Computed values

AlB3N4 (Pmm2) (at 1.5 GPa) was studied in rev-vdW-DF2, where its volume equals 9.3 Å³ per atom.
cubic Ag2MnSn (Fm-3m, no. 225) was studied in PBEsol, where its formation energy equals 0.17 eV per atom.
Within PBEsol, tetragonal Ni2Zn2SbAs (P4mm, no. 99) is found to have a density of states within about 0.2 eV of the Fermi level of 0.408 states/eV per atom.
Within r2SCAN+rVV10, orthorhombic strontium titanate (Imma, no. 74) (-0.8% biaxial strain in the (001) plane) is found to have an electron effective mass of 0.66 electron masses. When SrTiO3 (Pm-3m) is measured, the electron mass is 1.5 mₑ (a cyclotron mass, at a low temperature, by quantum oscillations, on electron-doped single crystals).
hexagonal TaV4WC6 (P-6, no. 174) (-1.6% biaxial strain in the (0001) plane) was studied in PET-OMat-S (machine-learned potential), where its energy relative to the unstrained cell equals 9.501 meV/atom and its mean in-plane stress, positive in tension equals -9.868 GPa.
Within PBE, Mn3AgN (P-4m2) (-0.5% biaxial strain in the (001) plane) is found to have a density of states within about 0.4 eV of the Fermi level of 0.798 states/eV per atom, a largest spin moment on one atom of 3.165 μB, an energy relative to the unstrained cell of 0.578 meV/atom and a mean in-plane stress, positive in tension of -1.151 GPa. In experiments on unstrained Mn3AgN (Pm-3m), the ordered moment is 3.1 μB (for Mn).
Within PET-OMAD-S (machine-learned potential), trigonal Sn2SiGe3 (P3m1, no. 156) (remark: without LO-TO splitting) is found to have a highest zone-center phonon of 339 cm⁻¹.
Zr3GeO8 (Cmmm) was studied in PBEsol, where its volume equals 11.9 Å³ per atom. When Zr3GeO8 (I-42m) is measured, the volume is 10.91 Å³/atom (diffraction).